DFT results

When SICl in P1, No. 1 (in the unit cell of SeICl) is calculated with rVV10, the lowest Γ-point phonon frequency excluding acoustic modes (imaginary reported as negative) is 29.18 1/cm. We ran optB86b-vdW on Hf$_3$ZrSe$_8$ in P$\bar{3}$m1, No. 164 and found that its calculated direct gap E$_g$,dir is 1.081 eV. We ran r2SCAN on VPt in P21/m (on the lattice of VNi) and found that its lowest Γ-point phonon frequency excluding acoustic modes (imaginary reported as negative) is 121.0 1/cm. When CsSnFBr$_2$ in P2$_1$/m, No. 11 is calculated with r2SCAN (remark: without LO-TO splitting), the ω$_{max}$(Γ) is 448 1/cm. When Sc$_3$PtZn$_3$Si$_2$ in P$\bar{6}$2m, No. 189 is calculated with r2SCAN, the DOS near E$_F$ (about ±0.2 eV) is 0.361 states/eV per atom. We ran PBEsol on Cs$_3$H$_2$F in Immm, No. 71 and found that its volume per atom is 28.8 Å^3/atom. When LiFeF4 in Cmmm (+1.6% uniaxial strain along [100], other dimensions held) is calculated with HSE06, the maximum zone-centre vibrational frequency of the computational cell is 536.9 1/cm, the highest spin moment of any atom is 4.231 μ_B, the strain energy E$_s$ is 1.475 meV/atom and the uniaxial normal stress (compression negative) is 2.599 GPa. When Pb4Cd2S3Se3 in C2/m is calculated with PBEsol, the lowest Γ-point phonon frequency excluding acoustic modes (imaginary reported as negative) is -34.64 1/cm. We ran HSE06 on SnGe$_5$C$_2$ in R3m, No. 160 ((0001) plane strained biaxially by -0.75%) and found that its calculated energy gap is 0.00 eV. When Pt$_5$Pd in Cmmm, No. 65 is calculated with EAM (force field) (remark: without LO-TO splitting), the ω$_{max}$(Γ) is 178 1/cm. When In2Al3P5 in I-4m2 (at 1 GPa) is calculated with LDA, the lowest Γ-point phonon frequency excluding acoustic modes (imaginary reported as negative) is 57.20 1/cm. We ran HSE06 on Co$_2$SnGe$_2$ in P$\bar{3}$m1, No. 164 (in the unit cell of Co$_2$GaGe$_2$) and found that its DOS near E$_F$ (about ±0.2 eV) is 0.257 states/eV per atom. When InAlSb$_2$ in P3m1, No. 156 ((0001) plane strained biaxially by -0.75%) is calculated with N12, the volume per atom is 31.2 Å^3/atom. We ran PBEsol on Lu$_2$OSeF$_2$ in R$\bar{3}$m, No. 166 (+2% equibiaxial strain in (11$\bar{2}$0), other strain components zero) (remark: doubtful: two programs disagree under PBEsol) and found that its strain energy E$_s$ is 9.311 meV/atom. When Cd4Se2STe in Cmmm is calculated with SevenNet-l3i5 (machine-learned potential), the bulk modulus K is 59 GPa. When ZrTiAg in I4mm, No. 107 (under uniaxial strain of -1% in the [100] direction) is calculated with TM, the volume per atom is 18.8 Å^3/atom. When triclinic Cu2CdGeSeS3 in #1 is calculated with r²SCANh, the calculated energy gap is 1.38 eV. We ran PBEsol+SOC on brannerite-type CuV2O6 in C2/m and found that its net spin moment is 0.11 Bohr magnetons per atom. When Ca$_2$Pb$_3$O$_8$ in C2/m, No. 12 is calculated with r²SCAN+rVV10, the volume per atom is 15.1 Å^3/atom. We ran HSE06 on Ba$_2$Rh$_2$Zn in R$\bar{3}$m, No. 166 (-2.4% equibiaxial strain in (0001), other strain components zero) (remark: doubtful) and found that its DOS near E$_F$ (about ±0.2 eV) is 0.412 states/eV per atom and its strain energy E$_s$ is 17.00 meV/atom. In experiments on unstrained BiNbO4 (Pnna), the highest zone-centre phonon is 894 cm⁻¹ (powder, Raman scattering at room temperature). When BiNbO$_4$ in C2/c, No. 15 ((001) plane strained biaxially by -2%) is calculated with r2SCAN (remark: without LO-TO splitting), the ω$_{max}$(Γ) is 753 1/cm. We ran PBEsol on Ni$_2$AuCd in P4/mmm, No. 123 (under uniaxial strain of -0.5% in the [100] direction) and found that its DOS near E$_F$ (about ±0.2 eV) is 1.012 states/eV per atom, its Fermi-surface average of v$_F$ is 2.828 10⁵ m/s, its strain energy E$_s$ is 0.157 meV/atom and its uniaxial normal stress (compression negative) is -0.374 GPa. We ran r2SCAN on Sr2PtGe in Amm2 and found that its volume per atom is 28.6 Å^3/atom. When YScPd$_2$ in Fm$\bar{3}$m, No. 225 is calculated with SCAN, the DOS near E$_F$ (about ±0.2 eV) is 0.574 states/eV per atom and the Fermi-surface average of v$_F$ is 7.044 10⁵ m/s. We ran rSCAN on D019 Ti$_3$In in P6$_3$/mmc, No. 194 and found that its E$_f$ is -0.18 eV/atom. We ran r2SCAN on BaSr$_2$CaTe$_4$ in P2/m, No. 10 ((100) plane strained biaxially by -0.5%) and found that its total (electronic + ionic) dielectric constant is 11.8. When Na$_2$SnSTe$_2$ in P3m1, No. 156 (in the unit cell of Ag$_2$SnSTe$_2$) is calculated with r2SCAN, the DOS near E$_F$ (about ±0.2 eV) is 0.467 states/eV per atom. We ran r2SCAN on PdSbAs in Pmn2$_1$, No. 31 and found that its ρ$_{calc}$ is 7.868 g/cm³, its average nearest-neighbor distance is 2.556 Å, its lattice parameter a is 3.951 Å, its unit cell dimension b is 5.119 Å, its lattice parameter c is 6.325 Å and its average distance from the Pd site to its 6 nearest neighbors is 2.604 Å. We ran r2SCAN on Y$_2$Se$_3$ in C2/m, No. 12 ((001) plane strained biaxially by +3%) and found that its lowest Γ-point phonon frequency excluding acoustic modes (imaginary reported as negative) is 69.99 1/cm. We ran Stillinger-Weber (force field) on Zn$_5$Hg$_3$S$_8$ in P3m1, No. 156 and found that its bulk modulus K is 86 GPa. When Pd$_3$Bi in Pmmn, No. 59 is calculated with r²SCAN+rVV10, the E$_f$ is -0.26 eV/atom. When BeZn2S3 in Imm2 is calculated with HISS+SOC, the calculated energy gap is 4.55 eV.